{"formula": "diamond cubic Si", "sg": "Fd-3m", "case": "(001) surface, 4.1 Å film, hydrogen-capped", "xc": "HSE06@PBE", "electron affinity [eV]": 3.08}
{"formula": "zinc blende aluminium antimonide(110) surface", "case": "10.9 Å thick", "xc": "LAK", "electron affinity [eV]": 4.13, "measured": "electron affinity 3.6 eV ((110) face, photoelectric threshold minus the band gap)"}
{"formula": "Hg₃AsSe₃SI", "sg": "P6₃mc, hexagonal", "case": "2D sheet, 1 ML", "xc": "PBEsol+D3(BJ)", "remark": "doubtful", "electron affinity [eV]": 3.66}
{"formula": "KMgBi(100) surface", "sg": "P4/nmm, tetragonal", "case": "4.9 Å thick", "xc": "HSE06@PBE", "electron affinity [eV]": 2.12}
{"formula": "4H-zinc monoselenide(101̄0) surface", "case": "3.5 Å thick", "xc": "HSE06@PBE", "electron affinity [eV]": 3.32, "measured": "ZnSe (cubic, F-43m): electron affinity 4.09 eV"}
{"formula": "WMoTe₄", "sg": "Cm, monoclinic", "case": "2D sheet, 3-layer-thick film", "xc": "HSE06@PBE", "remark": "doubtful", "electron affinity [eV]": 3.55}
{"formula": "zinc blende ZnS(110) surface", "case": "5.7 Å thick", "xc": "DFT (PBEsol)", "electron affinity [eV]": 3.68, "measured": "electron affinity 3.8 eV ((110) face, photoemission ionisation energy minus band gap)"}
{"formula": "CsRbSiBrI₅(010) surface", "sg": "Imm2, orthorhombic", "case": "15.9 Å thick", "xc": "MS2", "electron affinity [eV]": 5.06}
{"formula": "Mo2S2SeTe", "sg": "Cm", "case": "sheet, 2 layers", "xc": "DFT-LDA", "remark": "doubtful", "electron affinity [eV]": 3.76}
{"formula": "SrBaH₄(101) surface", "sg": "P4/mmm, tetragonal", "case": "10.6 Å thick", "xc": "DFT (PBE)", "electron affinity [eV]": 2.62}
{"formula": "Sn3ZnO4", "sg": "I4mm", "case": "sheet, 1 layer", "xc": "DFT-LDA", "remark": "doubtful", "electron affinity [eV]": 2.95}
{"formula": "GeSc₂Se₂Te₂(100) surface", "sg": "Imm2, orthorhombic", "case": "14.0 Å thick", "xc": "DFT (PBEsol)", "electron affinity [eV]": 4.22}
{"formula": "cubic boron monophosphide(110) surface", "case": "14.4 Å thick", "xc": "hybrid DFT (HSE06)", "electron affinity [eV]": 4.89}
{"formula": "HgMgSeTe", "sg": "R3m", "case": "(11-20) surface, 9.0 Å film", "xc": "r2SCAN+D4", "electron affinity [eV]": 4.00}
{"formula": "GeS", "sg": "R3m", "case": "(11-20) surface, 5.6 Å film", "xc": "DFT (PBEsol)", "electron affinity [eV]": 4.12, "measured": "GeS (Pnma): electron affinity 4.11 eV (photoemission ionisation energy minus band gap)"}
{"formula": "SnSSe", "sg": "P2₁/m, monoclinic", "case": "2D sheet, 2-layer-thick film", "xc": "HSE06@PBE", "electron affinity [eV]": 5.02}
{"formula": "cesium dichloroiodate (CsICl₂)", "sg": "R3̄m, rhombohedral", "case": "(112̄0) facet, 12.0 Å thick", "xc": "DFT (PBEsol)", "electron affinity [eV]": 3.59}
{"formula": "HfZrSeSO4", "case": "sheet", "xc": "HSEsol", "remark": "doubtful", "electron affinity [eV]": 3.93}
{"formula": "InGaSe₂", "case": "2D sheet", "xc": "DFT (PBEsol)", "remark": "doubtful", "electron affinity [eV]": 3.67}
{"formula": "Sn₂SSe₃", "sg": "Pm, monoclinic", "case": "2D sheet, 1 ML", "xc": "PBE+D3(BJ)", "remark": "doubtful", "electron affinity [eV]": 5.31}
{"formula": "potassium fluoride (KF)", "sg": "Fm3̄m, cubic", "case": "(110) facet, 9.4 Å thick", "xc": "DFT-LDA", "electron affinity [eV]": 1.11}
{"formula": "palladium thiophosphate (Pd₃P₂S₈)", "sg": "P3̄m1, trigonal", "case": "2D sheet, 2-layer-thick film", "xc": "DFT (r2SCAN)", "electron affinity [eV]": 4.73}
{"formula": "ScInN₂(100) surface", "sg": "C2/m, monoclinic", "case": "6.9 Å thick", "xc": "DFT (PBEsol)", "electron affinity [eV]": 2.80}
{"formula": "NaCrSSe(112̄0) surface", "sg": "R3m, rhombohedral", "case": "7.4 Å thick", "xc": "DFT (PBE)", "electron affinity [eV]": 4.03}